Computed values

Fe4Ti2O9 [No. 9] by r²SCAN → E_form -2.25 eV per atom
AgMg2InS4 [No. 31] by HSE → calculated electronic band gap 2.88 eV
HfZr2Ge2 [No. 127] by r²SCAN+rVV10 → magnetic moment 0.00 μ_B/atom
Co4Zn2GaGe [No. 166] by r²SCAN → maximum on-site magnetic moment 0.74 Bohr magnetons, saturation magnetisation μ_0M_s 0.00 T, absolute spin polarisation at the Fermi level 0.00 %, energy advantage of parallel spin alignment over the best alternative arrangement -14 meV per magnetic atom
Cu2BeSiTe4 [No. 121] by r²SCAN → electronic dielectric permittivity ε_el (r2SCAN meta-GGA) 10.71
YSb3Te6 [No. 11] by r²SCAN+rVV10 → density 6.05 g/cm3, E_compound − E_competing phases 32 meV atom⁻¹, cohesive energy of the solid 3.24 eV per atom
ScMoB4 [P6/mmm] by r²SCAN → E_form -0.70 eV per atom
ZrTaP [Pnma] by r²SCAN → E_form -1.13 eV per atom
Sc4O [P2/m], (001) surface by r²SCAN → surface energy σ 1.28 J/m2
YHf4N6 [No. 12] by r²SCAN → calculated electronic band gap 0.00 eV
TiVO3 [No. 148] by r²SCAN → density 4.74 g/cm3, E_compound − E_competing phases -29 meV atom⁻¹, cohesive energy of the solid 6.56 eV per atom
CaLaPt [No. 62] by r²SCAN → density 7.37 g/cm3, E_compound − E_competing phases 33 meV atom⁻¹, cohesive energy of the solid 4.75 eV per atom, density of states at the Fermi energy 0.78 per eV per atom
LaAgTe2 [P2/m] by r²SCAN+rVV10 → density 6.24 g/cm3, E_compound − E_competing phases 68 meV atom⁻¹, cohesive energy of the solid 4.26 eV per atom
layered antiperovskite Li7O2Br3 [I4/mmm] by r²SCAN → compression modulus 39 GPa
Ag16Hg8MoSi7O32 [P2] by r²SCAN → E_form -1.20 eV per atom
CuSi23O48 [C2] by r²SCAN0 → E_form -2.94 eV per atom
LuYO3 [No. 62] by r²SCAN+U ΔSCF, scaled to measurement → estimated lowest 4f→5d absorption energy of Ce³⁺ 3.62 eV
Rb2SbBr5 [Pnma] by r²SCAN+rVV10 → compression modulus 16 GPa
(115) AgIn2I3 surface [No. 62] by r²SCAN+rVV10 (remark: perhaps lowered by a distortion) → surface energy σ 0.24 J/m2
ordered Sc0.25Al0.75N [No. 38] by HSE → calculated direct gap E_g^dir 4.37 eV
Sc3HfTa2N6 [No. 63], V_N^0 center, N-rich limit by r²SCAN → ΔE_f 3.74 eV
HgZnPb2Sb4 [No. 82] by r²SCAN+rVV10 → density 7.09 g/cm3, E_compound − E_competing phases 114 meV atom⁻¹, cohesive energy of the solid 2.40 eV per atom, density of states at the Fermi energy 0.12 per eV per atom
chalcopyrite AgInTe2 by r²SCAN → cell volume per atom 34.1 Å³/atom; vs observed: volume = 33.02 Å³/atom (diffraction)
TbMgGa3 [No. 119] by r²SCAN → shear modulus G 31 GPa, elastic modulus (E) 81 GPa